hybrid DFT (HSE06) predicts that orthorhombic CuBa<sub>2</sub>F<sub>6</sub> [No. 64] has a unit-cell parameter a of 15.93 angstrom, a unit-cell edge length b of 5.844 angstrom, a unit-cell edge length c of 5.983 angstrom, a density of 5.393 g/cc, an average nearest-neighbor distance ⟨d<sub>NN</sub>⟩ of 2.218 angstrom and a mean nearest-neighbour (NN) distance of copper for a coordination number of 4 of 1.913 angstrom. Measurements on it find a = 15.792, b = 5.915, c = 5.814 Å (diffraction, on the paper's own axes).
DFT (r2SCAN) gives Re<sub>Ag</sub> in delafossite InAgO<sub>2</sub> [No. 166] (1 in 7) a unit-cell parameter a of 3.285 angstrom, a unit-cell edge length c of 19.03 angstrom, a ⟨d<sub>NN</sub>⟩ (dopant site, 2-fold coordination) of 2.014 angstrom and an atomic volume change ΔΩ/Ω<sub>0</sub> of 0.434 %.
DFT (r2SCAN) gives Pb<sub>Pt</sub> (site 1 of 2) in Ni3Ti-type Pt<sub>3</sub>Ti (1 in 24) a unit-cell parameter a of 5.568 angstrom, a unit-cell edge length c of 9.154 angstrom, a ⟨d<sub>NN</sub>⟩ (dopant site, 12-fold coordination) of 2.852 angstrom and an atomic volume change ΔΩ/Ω<sub>0</sub> of 1.940 %.
DFT (r2SCAN) gives Ga substituting for Sn in HfSn3S7Se [R3m] (1 in 12) a unit-cell parameter a of 7.430 angstrom, a unit-cell edge length c of 18.00 angstrom, a ⟨d<sub>NN</sub>⟩ (dopant site, 6-fold coordination) of 2.520 angstrom and an atomic volume change ΔΩ/Ω<sub>0</sub> of -1.041 %.
DFT (PBEsol) gives vanadium at the indium position (6-fold site) in tetragonal In<sub>3</sub>S<sub>4</sub> [No. 141] (1 in 12) a unit-cell parameter a of 7.687 angstrom, a unit-cell edge length c of 10.92 angstrom, a ⟨d<sub>NN</sub>⟩ (dopant site, 6-fold coordination) of 2.438 angstrom and an atomic volume change ΔΩ/Ω<sub>0</sub> of -2.677 %.
DFT (r2SCAN) predicts that trigonal Zn<sub>2</sub>HgSeTe<sub>2</sub> [No. 156] has a unit-cell parameter a of 4.328 angstrom and a unit-cell edge length c of 21.26 angstrom.
DFT (r2SCAN) predicts that Te<sub>Sb</sub> (site 3 of 3) in trigonal Al<sub>4</sub>In<sub>2</sub>As<sub>3</sub>Sb<sub>3</sub> [No. 156] (1 in 12) has a unit-cell parameter a of 4.291 angstrom, a unit-cell edge length c of 21.13 angstrom, a ⟨d<sub>NN</sub>⟩ (dopant site, 4-fold coordination) of 2.824 angstrom and an atomic volume change ΔΩ/Ω<sub>0</sub> of 0.587 %.
DFT (r2SCAN) predicts that tetragonal InRu<sub>3</sub>Y<sub>4</sub> [No. 123] has a unit-cell parameter a of 4.878 angstrom and a unit-cell edge length c of 7.131 angstrom.
r2SCAN+rVV10 gives W3ReS4Se4 [Pmm2] a unit-cell parameter a of 3.256 angstrom, a unit-cell edge length b of 12.72 angstrom and a unit-cell edge length c of 5.617 angstrom.
r2SCAN+D3(BJ) gives monoclinic Se<sub>2</sub>S [No. 4] a unit-cell parameter a of 4.116 angstrom, a unit-cell edge length b of 8.276 angstrom and a unit-cell edge length c of 4.760 angstrom.
DFT (r2SCAN) gives I<sub>S</sub> in monoclinic Pb<sub>7</sub>S<sub>2</sub>Se<sub>5</sub> [No. 12] (1 in 6) a unit-cell parameter a of 7.516 angstrom, a unit-cell edge length b of 4.381 angstrom, a unit-cell edge length c of 24.98 angstrom, a ⟨d<sub>NN</sub>⟩ (dopant site, 6-fold coordination) of 3.328 angstrom and an atomic volume change ΔΩ/Ω<sub>0</sub> of 2.118 %.
DFT (PBEsol) predicts that huntite-type TmAl3B4O12 has a unit-cell parameter a of 9.288 angstrom and a unit-cell edge length c of 7.211 angstrom. As measured, it has a = 9.274, c = 7.218 Å (293 K, diffraction).
DFT (PBEsol) predicts that monoclinic ordered GeSe<sub>0.25</sub>Te<sub>0.75</sub> [No. 8] has a unit-cell parameter a of 7.276 angstrom, a unit-cell edge length b of 4.100 angstrom and a unit-cell edge length c of 13.64 angstrom.
DFT (r2SCAN) gives Ir<sub>Pt</sub> (site 2 of 2) in tetragonal Pt<sub>3</sub>Fe [No. 123] (1 in 24) a unit-cell parameter a of 3.894 angstrom, a unit-cell edge length c of 3.856 angstrom, a ⟨d<sub>NN</sub>⟩ (dopant site, 12-fold coordination) of 2.728 angstrom and an atomic volume change ΔΩ/Ω<sub>0</sub> of -0.243 %.
r2SCAN+D3(BJ) predicts that Cd<sub>Ga</sub> in β-GaS (1 in 16) has a unit-cell parameter a of 3.613 angstrom, a unit-cell edge length c of 15.27 angstrom, a ⟨d<sub>NN</sub>⟩ (dopant site, 4-fold coordination) of 2.500 angstrom and an atomic volume change ΔΩ/Ω<sub>0</sub> of 0.324 %.
DFT (r2SCAN) predicts that tetragonal V<sub>5</sub>TiSb<sub>2</sub> [No. 115] has a unit-cell parameter a of 4.959 angstrom and a unit-cell edge length c of 4.947 angstrom.
DFT (r2SCAN) predicts that Sn substituting for Al (site 1 of 2) in In3Al2P5 [Cm] (1 in 6) has a unit-cell parameter a of 7.087 angstrom, a unit-cell edge length b of 4.091 angstrom, a unit-cell edge length c of 16.70 angstrom, a ⟨d<sub>NN</sub>⟩ (dopant site, 4-fold coordination) of 2.645 angstrom and an atomic volume change ΔΩ/Ω<sub>0</sub> of 1.743 %.
DFT (r2SCAN) gives Ir<sub>W</sub> in tetragonal WO<sub>3</sub> [No. 113] (1 in 8) a unit-cell parameter a of 7.565 angstrom, a unit-cell edge length c of 3.870 angstrom, a ⟨d<sub>NN</sub>⟩ (dopant site, 6-fold coordination) of 1.904 angstrom and an atomic volume change ΔΩ/Ω<sub>0</sub> of -0.721 %.
DFT (r2SCAN) gives a freestanding sheet of TcAg<sub>2</sub>Br<sub>6</sub> a unit-cell parameter a of 6.919 angstrom and a z<sub>max</sub> − z<sub>min</sub> of the atomic positions of 2.886 angstrom.
DFT (PBEsol) predicts that hexagonal CrMoW<sub>2</sub>N<sub>4</sub> [No. 189] has a unit-cell parameter a of 4.831 angstrom, a unit-cell edge length c of 11.19 angstrom, a density of 12.59 g/cc, an average nearest-neighbor distance ⟨d<sub>NN</sub>⟩ of 2.092 angstrom and a mean nearest-neighbour (NN) distance of nitrogen for a coordination number of 6 of 2.134 angstrom.
DFT (r2SCAN) predicts that Lu<sub>Ba</sub> (9-fold site) in trigonal V<sub>5</sub>Ba<sub>5</sub>O<sub>14</sub> [No. 164] (1 in 5) (remark: doubtful) has a unit-cell parameter a of 5.721 angstrom, a unit-cell edge length c of 12.01 angstrom, a ⟨d<sub>NN</sub>⟩ (dopant site, 9-fold coordination) of 2.729 angstrom and an atomic volume change ΔΩ/Ω<sub>0</sub> of -1.935 %.
DFT (r2SCAN) gives Br substituting for S (next to 2 Te and 1 Zr) in a sheet of ZrTeS4 (1 in 48) (remark: doubtful: the cells may differ in a second way, such as a distortion that only some of them made, so their differences needn't come from the stated change) a unit-cell parameter a of 3.744 angstrom, a unit-cell edge length b of 6.620 angstrom, a z<sub>max</sub> − z<sub>min</sub> of the atomic positions of 3.550 angstrom, a ⟨d<sub>NN</sub>⟩ (dopant site, 3-fold coordination) of 3.029 angstrom and a change in the in-plane area per atom of 0.468 %.
DFT (r2SCAN) gives I substituting for Te (next to 1 Ag and 2 In) in AgIn5Te8 [P-42m] (1 in 16) a unit-cell parameter a of 6.358 angstrom, a unit-cell edge length c of 12.70 angstrom, a ⟨d<sub>NN</sub>⟩ (dopant site, 3-fold coordination) of 3.010 angstrom and an atomic volume change ΔΩ/Ω<sub>0</sub> of 1.827 %.
DFT (PBEsol) predicts that Fe<sub>Al</sub> (next to 6 Al, 1 Co, 1 Cu and 3 Rh) in trigonal Al<sub>6</sub>Cu<sub>2</sub>CoRh [No. 156] (1 in 18) has a unit-cell parameter a of 4.066 angstrom, a unit-cell edge length c of 10.01 angstrom, a ⟨d<sub>NN</sub>⟩ (dopant site, 11-fold coordination) of 2.701 angstrom and an atomic volume change ΔΩ/Ω<sub>0</sub> of -0.425 %.
r2SCAN+D3(BJ) predicts that 2H-NbSe<sub>2</sub> has a unit-cell parameter a of 3.460 angstrom and a unit-cell edge length c of 12.54 angstrom. In experiments on NbSe2 (P63/mmc), a = 3.44 Å (2H (C27)).
DFT (r2SCAN) predicts that rhombohedral Ga<sub>3</sub>Co<sub>4</sub>Mn [No. 166] has a unit-cell parameter a of 4.034 angstrom and a unit-cell edge length c of 19.81 angstrom.
hybrid DFT (HSE06) predicts that Cl<sub>Se</sub> (site 1 of 3) in triclinic K<sub>2</sub>GeSe<sub>3</sub> [No. 2] (1 in 18) has a unit-cell parameter a of 6.887 angstrom, a unit-cell edge length b of 7.624 angstrom, a unit-cell edge length c of 8.695 angstrom, a mean dopant–nearest-neighbour distance of 3.016 angstrom and an atomic volume change ΔΩ/Ω<sub>0</sub> of -0.187 %.
DFT (r2SCAN) gives Ni<sub>Pd</sub> (14-fold site) in orthorhombic Pd<sub>3</sub>B [No. 62] (1 in 24) a unit-cell parameter a of 5.460 angstrom, a unit-cell edge length b of 7.610 angstrom, a unit-cell edge length c of 4.845 angstrom, a ⟨d<sub>NN</sub>⟩ (dopant site, 2-fold coordination) of 2.068 angstrom and an atomic volume change ΔΩ/Ω<sub>0</sub> of -0.993 %.
DFT (r2SCAN) predicts that TaGe2 [P3212] has a unit-cell parameter a of 4.972 angstrom and a unit-cell edge length c of 6.742 angstrom.
DFT (r2SCAN) predicts that stannite SnCdAg<sub>2</sub>S<sub>4</sub> has a unit-cell parameter a of 5.740 angstrom and a unit-cell edge length c of 11.94 angstrom.
hybrid DFT (HSE06) gives rhombohedral LaCsTe<sub>2</sub> [No. 160] a unit-cell parameter a of 4.736 angstrom, a unit-cell edge length c of 27.05 angstrom, a density of 4.997 g/cc, an average nearest-neighbor distance ⟨d<sub>NN</sub>⟩ of 3.400 angstrom and a minimum interatomic distance of 3.255 angstrom.
DFT (r2SCAN) predicts that Cl<sub>S</sub> (site 2 of 3) in a sheet of ordered SnS<sub>1.2</sub>Se<sub>0.8</sub> (1 in 12) has a unit-cell parameter a of 3.758 angstrom, a unit-cell edge length b of 32.41 angstrom, a z<sub>max</sub> − z<sub>min</sub> of the atomic positions of 3.371 angstrom, a ⟨d<sub>NN</sub>⟩ (dopant site, 3-fold coordination) of 2.782 angstrom and a change in the in-plane area per atom of 0.711 %.